We ran r2SCAN+rVV10 on Sb2 Zn1 (Pna21, no. 33) and found that its ε_s is 14. We ran DFT-r2SCAN on As1 Cs1 Hg1 (Cmcm, no. 63) and found that its ε_s is 11. When Al1 F6 Li3 (R-3, no. 148) is calculated with DFT-r2SCAN, the ε_s is 8. We ran DFT-r2SCAN on I1 K1 O3 (Pna21, no. 33) and found that its ε_s is 7. Measurements on I1 K1 O3 (P1) find a static permittivity of 16.9 (at 2 MHz). We ran DFT-r2SCAN on CsHgScTe3 (Cmcm) and found that its ε_s is 26. When Hg1 Li4 P2 (R-3m, no. 166) is calculated with r2SCAN+rVV10, the ε_s is 9. We ran DFT-HSE06 on Ba1 N6 (I4/mmm, no. 139) and found that its ε_s is 7. Experimentally, Ba1 N6 (P21/m) has a static permittivity of 7.7. We ran DFT-r2SCAN on H1 In1 S2 (Pmn21, no. 31) and found that its ε_s is 19. When Hg1 Na2 O2 (I4/mmm, no. 139) is calculated with DFT-r2SCAN, the ε_s is 6. We ran DFT-r2SCAN on NaOH·H2O (Cc) and found that its ε_s is 5. We ran r2SCAN+rVV10 on Br6 K2 Sn1 (P21/c, no. 14) and found that its ε_s is 6. We ran DFT-HSE06 on NaInSi2O6 pyroxene and found that its ε_s is 7. When LiTbCr2O8 (P-4n2) is calculated with DFT-r2SCAN, the ε_s is 8. We ran r2SCAN+rVV10 on Hf3 O7 Rb2 (P2/m, no. 10) and found that its ε_s is 15. We ran r2SCAN+rVV10 on Al1 F3 (Fd-3m, no. 227) and found that its ε_s is 4. Measurements on Al1 F3 (R-3c) find a static permittivity of 6. When KNaCl2 (Imma) is calculated with DFT-r2SCAN, the ε_s is 11. When C1 N1 Na1 S1 (Pmn21, no. 31) is calculated with DFT-r2SCAN, the ε_s is 5. When Ce1 N4 Zr2 (R-3m, no. 166) is calculated with DFT-r2SCAN, the ε_s is 36. When Ca2 F6 Ra1 (Immm, no. 71) is calculated with DFT-HSE06, the ε_s is 10. We ran DFT-r2SCAN on F5 Rb1 Ti1 (Pmmn, no. 59) and found that its ε_s is 19. When Pb2B2O5 (P-1) is calculated with DFT-r2SCAN, the ε_s is 24. When K2MoO4 (C2/m) is calculated with DFT-r2SCAN, the ε_s is 7. Measurements on K2MoO4 (C2/m) find a static permittivity of 6.37 (at room temperature, by microwave dielectric resonance, on a polycrystal). We ran r2SCAN+rVV10 on F1 Nb1 O2 (Cc, no. 9) and found that its ε_s is 44. Experiment gives F1 Nb1 O2 (alloy, Pm-3m) a static permittivity of 80 (film, impedance analyser). When C4 Ca1 N4 S4 Zn1 (I-4, no. 82) is calculated with DFT-r2SCAN, the ε_s is 6. We ran DFT-HSE06 on B2O3-I and found that its ε_s is 4. Measurements on B2O3 (amorphous) find a static permittivity of 3.2 (trace sodium oxide impurity). We ran DFT-r2SCAN on Cu1 K1 Te1 (P63/mmc, no. 194) and found that its ε_s is 9. We ran DFT-r2SCAN on La1 O6 Sb1 Si1 (P312, no. 149) and found that its ε_s is 14. When Na2Ge3P3 (C2/m) is calculated with r2SCAN+rVV10, the ε_s is 12. When ordered Na0.5Li0.5RaF3 (Fm-3m, no. 225) is calculated with r2SCAN+rVV10, the ε_s is 13. We ran DFT-r2SCAN on double perovskite Cs2AgInF6 (Fm-3m) and found that its ε_s is 8. We ran r2SCAN+rVV10 on Ti2(CN2)N2 (P-3m1) and found that its ε_s is 27. When ordered Ba0.5Ca0.5Mg2Bi2 (P2/m, no. 10) is calculated with r2SCAN+rVV10, the ε_s is 17.